Calculated properties

1. In2Pd3Zn (P4/mmm): optB88-vdW atomic volume 16.8 A^3/atom
2. AlMg2Zn (P63/mmc): DFT-r2SCAN atomic volume 18.9 A^3/atom
3. LaRu2SiAs (I4mm), at 2 GPa: DFT-HSE06 atomic volume 17.6 A^3/atom
4. GaReSi (P4/nmm): DFT-PBEsol atomic volume 13.5 A^3/atom
5. B1 OZn, uniaxially strained by +0.5% along [001]: DFT (LDA) atomic volume 9.4 A^3/atom; vs observed: unstrained OZn (P63mc): volume 11.90 Å³/atom (293 K, diffraction)
6. AgCsMgTe2 (I-4m2): PBEsol+D3 atomic volume 31.5 A^3/atom
7. chalcopyrite AlCuS2: DFT-PBEsol atomic volume 18.1 A^3/atom; vs observed: volume 18.57 Å³/atom (diffraction)
8. Cd2Mg2S3Te (Cm): DFT-PBEsol atomic volume 25.8 A^3/atom
9. C3Si5 (I-42m): DFT-HSE06 atomic volume 12.3 A^3/atom
10. AgN2Pd (R-3m): DFT-r2SCAN atomic volume 12.6 A^3/atom
11. CdHgSeTe3Zn2 (Cm), +1% biaxial strain parallel to (001): r²SCAN+D3(BJ) atomic volume 29.9 A^3/atom
12. Sc3InN4 (I4/mmm): DFT-PBEsol atomic volume 11.5 A^3/atom